DFT results

BiZnK [#129], neutral v$_{\mathrm{Zn}}$ center, 24-atom cell, chemical potentials of the pure elements
functional: PBEsol
remark: doubtful
formation energy: 0.58 eV

Bi$_2$YO$_4$Br [#123], S$_{\mathrm{Br}}$ center, site fraction 1/4
functional: r²SCAN
net spin moment of the cell: 1 μB
largest spin moment on one atom: 0.658 μB

GeSi2C2Sn [I-4m2]
functional: r²SCAN
density of states within about 0.2 eV of the Fermi level: 0.080 states/eV per atom

YCl$_3$ [#221]
functional: PBEsol
calculated band gap: 3.89 eV

orthorhombic RuB$_2$
functional: rVV10
calculated band gap: 0.00 eV
experimental value: band gap = 0 eV (orthorhombic layered, puckered boron honeycomb, metallic, no gap)

Nb$_5$TaO$_{15}$ [#1]
functional: r²SCAN
mean distance from Nb to its 5 nearest neighbours: 1.973 Å

Bi$_2$Pt [#139], (1 0 0) slab, slab thickness = 8.5 Å
functional: PBEsol
calculated band gap: 0.00 eV
experimental value: bulk Bi2Pt (β, Pa-3): band gap = 0 eV (a metal, no gap)

PdBa$_2$O$_3$ [#71], F$_{\mathrm{O}}$ center (next to 1 Pd), site fraction 1/15
functional: SevenNet-l3i5 (machine-learned potential)
substitution energy: -1.68 eV